Simulation summary

GGA-PBEsol gives Pb2S2Se2Ti (Fmm2, #42) a calculated smallest valence-to-conduction band gap at the same k-point of 1.392 eV.

WC gives Cu3S3SeTa (R3m, #160) a calculated smallest valence-to-conduction band gap at the same k-point of 2.241 eV.

DD-r2SCANH predicts that Cl6CsInPb (P312, #149) has a calculated smallest valence-to-conduction band gap at the same k-point of 6.659 eV.

GGA-PBEsol gives Ag2Cl6NaSc (R3, #146) (-0.75% biaxial strain parallel to (0001)) a calculated smallest valence-to-conduction band gap at the same k-point of 2.513 eV.

HLE16 predicts that YGa3Al2N6 (P-4m2) (on the lattice of ScGa3Al2N6) has a calculated smallest valence-to-conduction band gap at the same k-point of 2.775 eV.

B3LYP predicts that Ba2Cl6Sr (P-62m, #189) has a calculated smallest valence-to-conduction band gap at the same k-point of 6.106 eV.

HSE gives LiZn2AlS4 (I-42m) a calculated smallest valence-to-conduction band gap at the same k-point of 4.122 eV.

GLLB-SC gives SrHfO3 (Cmcm) a calculated smallest valence-to-conduction band gap at the same k-point of 7.086 eV. Experimentally, SrHfO3 (Pnma) has a band gap of 6.1 eV (film, spectroscopic ellipsometry).